Computed values

Mg2Eu (space group P63/mmc), (10-10) surface, 5.4 Å film by r2SCAN → density of states within about 0.2 eV of the Fermi level 0.998 states/eV per atom, spin polarisation near the Fermi level 21.37 %, largest spin moment on one atom 7.223 μB
GaZn₃La₄ (112̄0) (space group R3̄m, rhombohedral), 13.1 Å film by r²SCAN+SOC (remark: doubtful: it includes the strain energy of another functional's geometry) → surface energy 0.8 J/m2
Co2NiAgAl4 (space group Cmmm), neutral Ag-on-Al antisite, 32-atom cell, from the pure elements by PBEsol → formation energy 1.4 eV
Al₃Nb₁₂Ti (space group Pmmm, orthorhombic) by HSE06 → density of states within about 0.4 eV of the Fermi level 0.890 states/eV per atom
CsC₂O₂ (space group C2/m, monoclinic), nitrogen substituting for carbon (N_C), 1 in 16 by HSE06 → substitution energy 2.1 eV
Al₆Ga₂Fe (space group P6̄2m, hexagonal) by r2SCAN → density of states within about 0.2 eV of the Fermi level 0.259 states/eV per atom, spin polarisation near the Fermi level 3.67 %, largest spin moment on one atom 0.788 μB
Sc2Hf3NbN6 (space group C2/m), C substituting for N (site 1 of 2), 1 in 18 by MACE-MPA-0 (machine-learned potential) → substitution energy 1.6 eV
molybdenum tetrabromide (MoBr₄) (space group C2/m, monoclinic), neutral bromine-site vacancy (V_Br) (site 2 of 3), 30-atom cell, Mo-rich by r²SCAN+rVV10 → formation energy 1.1 eV
Ga₉Ca₂Sr (space group R3̄m, rhombohedral) by SG4 → calculated band gap 0.0 eV
Al₃Pt₂ (space group P3̄m1, trigonal), tantalum substituting for platinum (Ta_Pt), 1 in 18 by HISS → density of states within about 0.4 eV of the Fermi level 0.183 states/eV per atom
Al₂GaInP₄ (space group P222₁, orthorhombic), neutral indium-site vacancy (V_In), 32-atom cell by r2SCAN → calculated widest gap near the Fermi level 1.444 eV, calculated gap between filled and empty levels 0.000 eV
In₄Zr₅Hf (110) (space group P4/mmm, tetragonal), 6.6 Å film by r2SCAN → work function 3.9 eV
Zn₂Cu₇ (101̄0) (space group P6̄2m, hexagonal), 18.0 Å film by GAM → work function 4.5 eV
Ti9NbZn2 (space group P4/mmm), neutral Ti vacancy (site 2 of 4), 24-atom cell, from the pure elements by PBEsol → formation energy 2.1 eV
YbLu3O4Cl4 (space group Pm) by rev-vdW-DF2 → mean distance from Yb to its 4 nearest neighbours 2.214 Å, mean distance from Lu to its 4 nearest neighbours 2.221 Å
Mg3Y4Ir (space group P4/mmm), neutral Y vacancy (14-fold site), 32-atom cell by r2SCAN → mean outward shift of the defect site's first shell of neighbours -0.112 Å, largest shift of a host atom 0.288 Å
LiK₂Sb (space group Cmcm, orthorhombic), neutral potassium-site vacancy (V_K), 32-atom cell, from the pure elements by PBEsol → formation energy 1.7 eV
Zn₄Mg₄S₇Se (space group P3m1, trigonal), neutral sulfur-site vacancy (V_S) (site 3 of 7), 48-atom cell by r2SCAN → mean outward shift of the defect site's first shell of neighbours -0.309 Å, largest shift of a host atom 0.568 Å
Hg₆BeMgS₈ (space group F4̄3m, cubic) by AM05 (remark: doubtful: it includes the strain energy of another functional's geometry) → energy of mixing from BeHg3S4 and MgHg3S4 in the P-43m structure 16.79 meV/atom
Al₁₂V (space group Im3̄, cubic), neutral interstitial aluminum (Alᵢ), 52-atom cell by r2SCAN → largest shift of a host atom 0.440 Å
In₃Ag₂RhLa₃ (space group P31m, trigonal), tin substituting for indium (Sn_In), 1 in 9 by r²SCAN+SOC → substitution energy -0.4 eV
Ga7P2As2Sb3 (space group Cm), neutral Ga vacancy (site 6 of 7), 42-atom cell by LDA (remark: doubtful) → net spin moment of the cell 0.000 μB, largest spin moment on one atom 0.000 μB
GaCuPdIr (110) (space group F4̄3m, cubic), 8.4 Å film by r²SCAN+SOC → work function 5.0 eV
MnMoV₂ (space group Fm3̄m, cubic), titanium substituting for vanadium (Ti_V), 25% Ti by HSE06 → density of states within about 0.4 eV of the Fermi level 0.643 states/eV per atom
Ga₄Zn₃Mg₂ (110) (space group Fmmm, orthorhombic), 4.4 Å film by BEEF-vdW (remark: doubtful: it includes the strain energy of another functional's geometry) → surface energy 0.6 J/m2
Ga6N2P3As (space group Cm) by r2SCAN → lattice constant a 6.321 Å, lattice constant b 10.97 Å, lattice constant c 6.329 Å, density 4.915 g/cm³, mean distance to the nearest neighbour 2.133 Å, β of the conventional cell 109.1 °
SiSb₄Te₇ (space group P3̄m1, trigonal), bismuth substituting for silicon (Bi_Si), 1 in 4 by LDA (remark: doubtful: it includes the strain energy of another functional's geometry) → substitution energy -0.3 eV
FeAlGe (space group I4mm), neutral Al-on-Ge antisite, 27-atom cell by PBEsol+DMFT → largest lasting moment of a d shell in the paramagnet 0.765 μB, largest instantaneous moment of a d shell 1.768 μB
tin selenide (SnSe) (space group I4/mmm, tetragonal) by PET-OMat-S (machine-learned potential) → formation energy -0.4 eV/atom [measured: SnSe (Pnma): formation enthalpy -89.96 kJ/mol]
Ba₂GeO₂Te₂ (010) (space group P2₁/m, monoclinic), 15.9 Å film by r2SCAN → electron affinity 3.4 eV
Zr4Fe2As3 (space group Amm2) by r2SCAN → bulk modulus 137 GPa
Zn₃HgCdTe₅ (112̄0) (space group R3m, rhombohedral), 8.8 Å film by HSE06 → calculated band gap 2.1 eV